DFT results

MACE-MPA-0 (machine-learned potential) predicts that Ba2 Cd1 O3 (C2/c, No. 15) has an average volume per atom of 20.3 Å³/atom. r²SCAN predicts that cubic double perovskite strontium aluminum tantalate (ε_[001] = +1.2%, uniaxial) has an average volume per atom of 11.9 Å³/atom. r²SCAN gives calcium pyroantimonate (Ca2Sb2O7) (C2/m, No. 12) an average volume per atom of 16.1 Å³/atom. As measured, Ca2Sb2O7 (Fd-3m) has a volume of 12.27 Å³/atom (diffraction). AM05 gives alpha-diplatinum silicide (ε_[001] = +1%, uniaxial) an average volume per atom of 15.3 Å³/atom. When unstrained Pt2Si (I4/mmm) is measured, the volume is 15.49 Å³/atom (diffraction). r²SCAN gives ordered CdS0.25Se0.5Te0.25 (C2/m, No. 12) an average volume per atom of 23.7 Å³/atom. MACE-MPA-0 (machine-learned potential) predicts that ordered Sn0.1Ge0.9 (R3m, No. 160) has an average volume per atom of 24.5 Å³/atom. rVV10 gives S6 Sn2 Zr1 (C2/m, No. 12) an average volume per atom of 23.6 Å³/atom. CHGNet 0.3.0 (machine-learned potential) predicts that Ca3 Se4 Sn1 (P4/mmm, No. 123) has an average volume per atom of 27.0 Å³/atom. GGA-PBEsol gives Ga2AlPAs2 (P3m1) an average volume per atom of 21.9 Å³/atom. MACE-MPA-0+D3(BJ) (machine-learned potential) gives Al2 Ga1 Lu1 O6 (R3m, No. 160) an average volume per atom of 10.6 Å³/atom. HSE predicts that Au4 Ti1 (I4/mmm, No. 139) (remark: doubtful: it relaxed to a cell whose proportions differ from the given one's by over 8%) has an average volume per atom of 18.5 Å³/atom. r²SCAN+D3(BJ)-ATM predicts that Au1 Cu1 Y2 (P4/mmm, No. 123) has an average volume per atom of 21.8 Å³/atom. HISS predicts that tetragonal InTe (I4/mcm) has an average volume per atom of 32.9 Å³/atom. In the lab, InTe (Fm-3m) shows a volume of 29.22 Å³/atom (diffraction). r²SCAN+SOC predicts that ordered Mg0.4Hg0.2Zn0.4Te (R3m, No. 160) (1 GPa) has an average volume per atom of 31.2 Å³/atom. DFT-LDA gives O6 Pt1 Sr1 W1 (P312, No. 149) an average volume per atom of 13.5 Å³/atom. rVV10 predicts that ordered HfSe2Br1.5Cl0.5 (P1, No. 1) has an average volume per atom of 27.4 Å³/atom.